DFT results

Formula	Symmetry	Case	Functional	Remark	Formation enthalpy [eV/atom]	measured
Ge3C	No. 156	-	PET-OMat-S (machine-learned potential)	-	0.55	-
In2Ga3As5	No. 5	-	PET-OMat-S (machine-learned potential)	-	-0.28	-
cubic Na3Bi	-	-	rev-vdW-DF2	doubtful: it includes the strain energy of another functional's geometry	-0.38	Na3Bi (P63/mmc): formation enthalpy = -180 kJ/mol (powder, experimental enthalpy quoted from thermochemical tables)
In4AlGa3P6As2	No. 6	-	MACE-MPA-0+D3(BJ) (machine-learned potential)	-	-0.26	-
Al4PSbAs2	Pm	-	PET-OMAD-S (machine-learned potential)	-	-0.36	-
CdZnBr4	No. 12	freestanding sheet, thickness 1 layer	PBE+D3(BJ)	-	-0.97	-
GeSnSi2O8	Immm	-	DFT-PBE	-	-2.02	-
YSc2N3	No. 12	-	DFT (LDA)	-	-2.27	-
Al4SbAs3	P-43m	-	PBE+D3(BJ)	-	-0.33	-
BiSbSTe2	R3m	-	PBE+D3(BJ)	-	-0.27	-
In4SbAs3	No. 215	-	DFT-PBE	-	-0.19	-
hexagonal ZnSe	-	-	DFT-PBEsol	-	-0.66	ZnSe (F-43m): formation enthalpy = -163.18 kJ/mol, or -0.8456 eV/atom
Sn3Hf3S6Te4Se2	No. 143	-	DFT-r2SCAN	doubtful: it includes the strain energy of another functional's geometry	-0.88	-
Sn2Ge3S2Te3	No. 8	-	PET-MAD-S 1.6 (machine-learned potential)	-	-0.19	-
NbCl4	No. 12	-	PBE+D3(BJ)	-	-1.42	formation enthalpy = -694.5 kJ/mol (298 K)
CdCl2	No. 166	freestanding sheet, thickness 1 layer	rev-vdW-DF2	-	-1.18	-
NbSTe	No. 160	-	DFT (LDA)	doubtful: it includes the strain energy of another functional's geometry	-0.83	-
Y2ScInF12	No. 121	-	DFT-r2SCAN	-	-3.93	-
eta2-AlCu	No. 12	-	DFT-PBE	-	-0.22	formation enthalpy = -39.9 kJ/mol, or -0.207 eV/atom (η2)
NbWTe4	No. 31	-	PET-OMat-S (machine-learned potential)	-	-0.26	-
InGa2P2As	P3m1	-	DFT-PBEsol	-	-0.28	-
SnGe3Si2N8	No. 6	-	SevenNet-0+D3(BJ) (machine-learned potential)	-	-0.44	-
In4Ga2AsP5	No. 8	-	DFT-r2SCAN	-	-0.41	-
TaW	No. 65	-	PET-OMat-S (machine-learned potential)	-	-0.06	-
Sr2PbO4-type Cd2SnO4	-	-	DFT (LDA)	doubtful: it includes the strain energy of another functional's geometry	-1.67	-
AlIn2Ga3P6	No. 8	-	r²SCAN+D3(BJ)	doubtful: it includes the strain energy of another functional's geometry	-0.31	-
Ta2WRu	No. 123	-	MACE-MPA-0 (machine-learned potential)	-	-0.29	-
Ba6N2BiAs	Fm-3m	-	DFT-r2SCAN	-	-0.98	-
TaNbO5	P2/m	-	DFT (LDA)	doubtful: it includes the strain energy of another functional's geometry	-3.09	-
cubic Rb2GeF6	-	-	DFT-PBEsol	doubtful: it includes the strain energy of another functional's geometry	-2.78	-
In2PSb	No. 156	-	DFT-PBE	-	-0.11	-
Ta2NbGe6	No. 21	-	DFT-PBE	-	-0.28	-